Simulation summary

[DFT (PBEsol)] RaPbTeO₆ (space group P312): formation enthalpy = -1.53 eV atom⁻¹
[SevenNet-0 (machine-learned potential)] V₂CAl (space group R-3m): lowest zone-center optical phonon frequency (negative if imaginary) = 139.9 cm⁻¹
[DFT-LDA] TaTe₂ (tantalum ditelluride) (space group R3m): mean atomic volume = 25.4 Å^3/atom; vs measured: TaTe2 (C2/m): volume = 26.32 Å³/atom (diffraction)
[PET-OMAD-S (machine-learned potential)] NbMoCuAl₃ (space group R3m) (remark: without LO-TO splitting): highest phonon wavenumber at q = 0 (without LO–TO splitting) = 552 cm⁻¹
[DFT (PBEsol)] WAl₃ (space group P4/mmm): mean atomic volume = 15.6 Å^3/atom
[r²SCANh] ZnTe (zinc telluride) (space group P6₄22), +4.5% shear strain between [0001] and [1-100]: calculated electronic band gap = 1.54 eV; vs measured: unstrained ZnTe (F-43m): band gap = 2.26 eV (298 K)
[r2SCAN meta-GGA] TiTa₂Sb (space group Ama2) (remark: doubtful): λe-ph = 1.089, electronic mean free path at T = 300 K = 1.373 nm
[TASK] BaRaPb₂F₈ (space group P4/mmm): electron effective mass = 0.61 m_e
[r²SCAN+rVV10] AgSbSe (space group Pmn2₁): DOS within ~0.2 eV of EF = 0.333 states/eV per atom
[r2SCAN meta-GGA] MoSi2-type Ti₂Pd (space group I4/mmm): elastic stiffness c13 = 127.4 GPa, elastic stiffness c33 = 183.0 GPa, elastic stiffness c44 = 88.34 GPa, Hill-averaged Poisson ratio = 0.312, longitudinal sound speed in the polycrystalline material = 5.849 km/s, isotropic aggregate VS = 3.056 km/s
[DFT (PBEsol)] Cs₂PbZnF₆ (space group Fm-3m), on the lattice of Rb2PbZnF6: calculated electronic band gap = 4.07 eV
[r2SCAN meta-GGA] InBi (indium bismuthide) (space group P6₃mc): density = 6.965 g/cm³, average nearest-neighbor distance ⟨dNN⟩ = 2.924 Å, lattice parameter along the a axis = 4.769 Å, c = 7.840 Å, closest interatomic contact involving bismuth = 2.924 Å
[OFR2] Ti₂Cu (space group P2₁/m): calculated electronic band gap = 0.00 eV
[DFT (PBEsol)] Zr₂Ti₂GeSi (space group P4mm), -1% biaxial strain in the (001) plane (remark: without LO-TO splitting): highest phonon wavenumber at q = 0 (without LO–TO splitting) = 349 cm⁻¹
[DFT (PBEsol)] Pb₂Si₃ (space group C2/m): DOS within ~0.2 eV of EF = 0.107 states/eV per atom, G_VRH = 28.87 GPa, modulus of elasticity (Hill average) = 73.34 GPa, Hill-averaged Poisson ratio = 0.270, longitudinal sound speed in the polycrystalline material = 3.845 km/s, isotropic aggregate VS = 2.158 km/s
[DFT (PBEsol)] BaSiSe₃ (space group C2/m) (remark: doubtful): hole effective mass (harmonic mean over directions) = 0.759 m_e
[HSE06 hybrid DFT] Cd₃Zn₂Se₂Te₃ (space group Imm2), +2% biaxial strain in the (010) plane (remark: without LO-TO splitting): highest phonon wavenumber at q = 0 (without LO–TO splitting) = 194 cm⁻¹
[HSE12s] ZrHfZn₄ (space group F-43m): calculated electronic band gap = 0.00 eV
[LAK] Cd₂Pb₂SSe₃ (space group P3m1): electron effective mass = 0.31 m_e
[r2SCAN meta-GGA] InGaAlBSb₄ (space group P222): Γ-point frequency of the computational cell's topmost phonon branch = 456.0 cm⁻¹, energy of mixing ΔE_mix (reference states: Ga₂AlBSb₄ and In₂AlBSb₄, both in space group P-42m) = 9.973 meV per atom
[DFT (PBEsol)] Rb₂NaLiS₂ (space group P-4m2): elastic stiffness c13 = 19.31 GPa, elastic stiffness c33 = 38.64 GPa, elastic stiffness c44 = 11.73 GPa, Hill-averaged Poisson ratio = 0.280, longitudinal sound speed in the polycrystalline material = 3.912 km/s, isotropic aggregate VS = 2.163 km/s
[DFT (PBEsol)] AgCuGa (space group P-6m2): DOS within ~0.2 eV of EF = 0.271 states/eV per atom, average Fermi velocity = 9.534 10⁵ m/s, G_VRH = 38.45 GPa, modulus of elasticity (Hill average) = 104.1 GPa, elastic stiffness c11 = 199.8 GPa, elastic stiffness c12 = 105.9 GPa
[TM] α-GeSe (space group Pnma), -1% uniaxial strain along [010]: calculated electronic band gap = 0.86 eV; vs measured: unstrained GeSe (orthorhombic distorted rocksalt, Pnma): band gap = 1.1 eV
[HSE06 hybrid DFT] Cu3Sn (space group P63/mmc), -2% biaxial strain in the (0001) plane (remark: without LO-TO splitting): highest phonon wavenumber at q = 0 (without LO–TO splitting) = 211 cm⁻¹